Simulation summary

the RPA on the rivals' mixture (on r2SCAN's orbitals) predicts that AsGeTa in P4/nmm has an energy above the mixture of competing phases (RPA) of -1 meV per atom.

hybrid DFT (HSE06) gives FeLiO2 in P63mc a net magnetization of 1.2 μ_B/atom.

DFT (PBEsol) predicts that the MoScW2 (001) surface in P4/nmm has a surface energy σ of 0.9 J/m².

DFT (r2SCAN) predicts that O5Y2Zr in Pnma has a B_0 of 187 GPa.

r2SCAN+rVV10 predicts that the B2Ir9La4 (10-11) surface in P-3m1 has a surface energy σ of 2.1 J/m².

DFT (r2SCAN) gives the NiP3 (310) surface in Im-3 (spin-unpolarized) a surface energy σ of 1.0 J/m².

DFT (r2SCAN) predicts that Ba2Ni2PSn in Cmc21 has an atomic volume of 26 Å³/atom.

DFT (r2SCAN) predicts that BCHfNb in Cmcm has a formation energy of -0.9 eV atom⁻¹.

HSEsol gives Mg2ZnO3 in Pnma an atomic volume of 9 Å³/atom.

r2SCAN+rVV10 predicts that TlI-type BrTl has an atomic volume of 33 Å³/atom. In experiments on BrTl (Pm-3m), the volume is 31.52 Å³/atom (diffraction).

r2SCAN+rVV10 predicts that the BInLi2S3 (210) surface in Pnma has a surface energy σ of 0.3 J/m².

the study of doping limits (r2SCAN, against HSE06's band edges) gives CdO4Te in Pbcn a p-type doping limit above the VBM of 1.43 eV.